MnBe3 (P4/mmm), (211) surface by r2SCAN -> surface energy σ 2.73 J/m2
AgGa3As2Se2 (P-4m2, tetragonal) by r2SCAN+rVV10 -> mean atomic volume 23.5 Å³/atom
KBPO4F (Cc, monoclinic) by HSE06 -> theoretical smallest direct gap 8.24 eV
AgMg2AlS4 (I-42m, tetragonal) by r2SCAN -> density 2.94 g cm⁻³, energy relative to competing phases 9 meV per atom, E_coh 4.00 eV/atom
inverse perovskite Sc3InN by a learned potential, quasi-harmonic to first order, on a structure that the potential relaxed and DFT didn't -> mean linear thermal expansivity at 300 K calculated with a machine-learned force field (MLFF) 8.3 ppm/K, MLIP-predicted mean CLTE, 300 K to 1000 K 9.3 ppm/K, MLIP-predicted mode-averaged Gruneisen parameter at T = 300 K 1.40, (∂P/∂T)_V at 300 K from a machine-learned interatomic potential 2.88 MPa/K, MLIP-predicted coefficient of thermal expansion αa at 300 K 8.3 ppm/K, MLIP-predicted axial thermal expansion coefficient αb at 300 K 8.3 ppm/K
BaMg2O3 (Cmc2_1, orthorhombic) by r2SCAN -> net spin moment 0.00 μB per atom
AgAuZn2 (Fm-3m) by r2SCAN -> mean atomic volume 15.5 Å³/atom; vs expt.: volume 15.60 Å³/atom (diffraction)
Zr2Mo2C3 (R-3m, rhombohedral), double counting: fixed, bands: r2scan, kelvin: 600 by r2SCAN+DMFT at 600 K with a fixed double counting, paramagnetic -> band gap of the paramagnetic state from DMFT 0.0 eV, m*/m_band (DMFT) 1.09, Sommerfeld parameter γ per f.u. in dynamical mean-field theory (DMFT) 8.4 mJ/(mol K²), maximum single-axis long-lived local moment of the paramagnetic phase from DMFT 0.09 μ_B, largest DMFT instantaneous on-site magnetic moment (z component) 1.75 μ_B
Fe2ReAl (P4/mmm, tetragonal) by r2SCAN -> net spin moment 0.00 μB per atom
L10 iron platinum, partner: SrTiO3(001), face: (0 0 1) by a learned potential, on a structure that it relaxed and DFT didn't -> interfacial adhesion work W_adh with SrTiO3(001) (relaxed and evaluated with an ML potential, without DFT relaxation) 2.85 J/m2, ratio of work of adhesion to work of cohesion for the interface with SrTiO3(001) (relaxed and evaluated with a machine-learning interatomic potential, without DFT relaxation) 0.52
lithium scandate (R-3m, rhombohedral) by r2SCAN -> modulus of rigidity (G) 71 GPa, Young's modulus E 177 GPa
Li2SrSiTe4 (I-42m) by diffusion Monte Carlo on cohesion (with LDA's fixed nodes, against r2SCAN) -> cohesive energy correction ΔE_coh from diffusion quantum Monte Carlo 0.12 eV/atom